Simulation summary

1. CrB-type NiB: DFT-LDA ΔE_f -0.31 eV atom⁻¹ [observed: formation enthalpy = -46 kJ/mol (quoted from thermochemical reference data)]
2. Na2RhSbSe4 (P21/m), 2 + 2 superlattice: DFT-LDA (remark: doubtful: it includes the strain energy of another functional's geometry) ΔE_f -0.62 eV atom⁻¹
3. hexagonal BaCuAs (P6₃/mmc): PET-MAD-S 1.6 (machine-learned potential) ΔE_f -0.92 eV atom⁻¹
4. A15 V3Si (Pm-3n): PET-OMAD-S (machine-learned potential) ΔE_f -0.52 eV atom⁻¹ [observed: formation enthalpy = -185.6 kJ/mol, or -0.4809 eV/atom (powder, calorimetry)]
5. monoclinic Pb₂Si₅Ge₅ (Pm), superlattice with 1/1 periodicity: r²SCAN ΔE_f 0.18 eV atom⁻¹
6. monoclinic Ba₄Cu₃Ag₃ (P2₁/m), superlattice with 2/2 periodicity: PET-OMat-S (machine-learned potential) ΔE_f -0.10 eV atom⁻¹
7. tetragonal Ag₃Sn (I4/mmm): GGA-PBEsol ΔE_f -0.03 eV atom⁻¹ [observed: Ag3Sn (Pmmn): formation enthalpy = -18.8 kJ/mol, or -0.0486 eV per atom (extrapolated from measurements at 327 to 427 K, at 298 K, by electromotive force measurements)]
8. ZrNi2SiGe (P4/mmm), 2 + 2 superlattice: r²SCAN ΔE_f -0.72 eV atom⁻¹
9. monoclinic NbMoAs₄ (P2/m), superlattice with 1/1 periodicity: GGA-PBEsol ΔE_f -0.44 eV atom⁻¹
10. cubic SrGeO₃: GGA-PBEsol ΔE_f -2.35 eV atom⁻¹
11. monoclinic MnCoFe₆Pd₂Ni₂ (Pm), superlattice with 1/1 periodicity: HSE (remark: doubtful: it includes the strain energy of another functional's geometry) ΔE_f -0.02 eV atom⁻¹
12. tetragonal PtMn₄ (I4/m): r²SCAN (remark: not the ground state; doubtful) ΔE_f 0.39 eV atom⁻¹